Calculated properties

| Crystal | Symmetry | Case | Theory | Remark | Bulk modulus [GPa] | measured |
|---|---|---|---|---|---|---|
| HgIn2Te4 | I-42m | - | BEEF-vdW | - | 22 | bulk modulus = 29.9 GPa (defect stannite, single crystal, 77 K, ultrasonic) |
| corundum-type titanium sesquioxide | - | - | rVV10 | - | 215 | bulk modulus = 207.6 GPa (adiabatic) |
| 3C-silicon carbide | - | - | PET-OMat, Reuss's bound at 300 K, on a structure that the potential relaxed and DFT didn't | - | 203 | bulk modulus = 225 GPa (zinc blende (3C, beta), quoted earlier experiment) |
| kagome metal CsTi3Bi5 | - | on the r2SCAN+rVV10 structure | RPA | Reuss's bound; only a stand-in for this quantity | 24 | - |
| huntite-type gadolinium iron borate | - | - | r²SCAN0 | - | 195 | - |
| mullite-type Bi2Ga4O9 | - | - | DFT-LDA | - | 104 | bulk modulus = 102 GPa (synchrotron powder XRD in diamond anvil cell) |
| barium hexaboride | Pm-3m | - | BEEF-vdW | - | 145 | - |
| Ca3Al2Si3O12 garnet | - | - | r²SCANh | - | 175 | bulk modulus = 167 GPa (isothermal) |
| γ-CuBr | F-43m | - | r²SCANh | - | 48 | bulk modulus = 38.7 GPa |
| PdCrO2 | R-3m | - | revPBE, Reuss's bound, as under hydrostatic pressure | - | 145 | - |
| infinite-layer LaNiO2 | - | - | r²SCANh | - | 162 | - |
| thenardite-type cadmium orthosilicate | - | - | HSE06, Reuss's bound, as under hydrostatic pressure | - | 114 | bulk modulus = 119.5 GPa (by diffraction, on a single crystal) |